Crystal & Symmetry & System & experiment & Theory & Remark & Result \\
\hline
InAlNSb & R3m, No. 160 & - & - & DFT-LDA & doubtful & mean Fermi velocity 4.040 10⁵ m/s \\
CoAgAl & F-43m & - & - & EAM (force field) & not the ground state & lowest optical phonon at the zone centre (negative if imaginary) 175.4 cm⁻¹ \\
CdZnAsBr & R3m, No. 160 & - & - & DFT (r2SCAN) & doubtful: it includes the strain energy of another functional's geometry & energy of formation -0.41 eV per atom \\
ilmenite-type ZnGeO3 & - & - & - & LDA (VWN) & doubtful: it includes the strain energy of another functional's geometry & energy relative to the R3c structure -54.11 meV/atom \\
Cs2HgBiF6 & Fm-3m & - & - & WC & doubtful: it includes the strain energy of another functional's geometry & energy of formation -2.20 eV per atom \\
Hf3GeO8 & Pmm2, No. 25 & at p = 6 GPa & - & DFT (PBEsol) & - & lattice constant a 3.462 Å; lattice constant b 6.961 Å; lattice constant c 5.167 Å; density 9.816 g/cm³; mean distance to the nearest neighbour 1.944 Å; shortest distance from Ge to its first shell of neighbours 1.833 Å \\
defect chalcopyrite ZnGa2Se4 & - & +2% (001) biaxial strain, out-of-plane dimension fixed & unstrained ZnGa2Se4 (I-4): highest zone-centre phonon 259 cm⁻¹ (room-temperature Raman) & DFT (PBEsol) & without LO-TO splitting & top optical phonon 242 cm⁻¹ \\
ScIn2BN4 & C2/m, No. 12 & - & - & DFT-LDA & doubtful & hole mass (harmonic mean over directions) 0.670 m_e \\